Calculated properties

Compound; Symmetry; Functional; Remark; Mean atomic volume [Å³/atom]; measured
IrNiSi₂; Pmc2₁, No. 26; SevenNet-0 (machine-learned potential); -; 13.3; -
AlGaSe₃; Cc, No. 9; DFT (PBEsol); -; 24.4; -
LiTi; Pm3̄m, No. 221; DFT (PBE); doubtful; 16.2; -
Ga₅InP₃Sb₃; Cm, No. 8; DFT (PBE); -; 26.1; -
BeTa2; I4/mcm; MACE-MPA-0 (machine-learned potential); -; 14.9; -
AgF₈H₄Li₃; R3̄m, No. 166; DFT (PBEsol); -; 9.9; -
SnTi₂; P6₃/mmc, No. 194; DFT (PBEsol); -; 17.7; volume = 17.81 Å³/atom (diffraction)
TaV5N6; P-62m; DFT (PBEsol); -; 8.7; -
Zr4TaC5; I4/mmm; DFT (PBEsol); -; 12.3; -
In₃PSb₂; P3m1, No. 156; DFT (PBE); -; 33.0; -
ordered Mg₀.₅Zn₀.₅O; P3m1, No. 156; rigid-ion Morse (force field); -; 11.8; -
NiSnTi₂; Ama2, No. 40; r2SCAN meta-GGA; -; 16.3; -
CO₆SiTi; P2, No. 3; DFT (PBEsol); -; 13.4; -
zinc-blende SnC; F-43m; DFT (PBE); -; 16.6; -
CdO₄Sn₃; Amm2, No. 38; PBE+D3(BJ); -; 17.2; -
Al₃As₆GaIn₂; C2, No. 5; PET-MAD-S 1.6 (machine-learned potential); -; 24.6; -
Al₈As₂P₃Sb₃; Pm, No. 6; DFT (PBEsol); -; 24.2; -
Cd3ZnHgSeTe4; C222; Stillinger-Weber (force field); -; 31.5; -
Pb₆SSeTe₄; Cmmm, No. 65; DFT (PBEsol); -; 31.4; -
Co₂Mo₂Si₃Ti; Cmcm, No. 63; r2SCAN meta-GGA; -; 13.0; -
BN; P6̄m2, No. 187; DFT-LDA; -; 8.5; BN (F-43m): volume = 5.91 Å³/atom (diffraction)
AlAs₃Ga₂In₃Sb₃; P31m, No. 157; PET-OMat-S (machine-learned potential); -; 30.1; -
fluorite-type Al₂Pt; Fm3̄m, No. 225; EAM (force field); -; 16.9; volume = 17.20 Å³/atom (diffraction)
Cs₂Hg₂S₅SeY₂; Amm2, No. 38; vdW-DF-cx; -; 28.2; -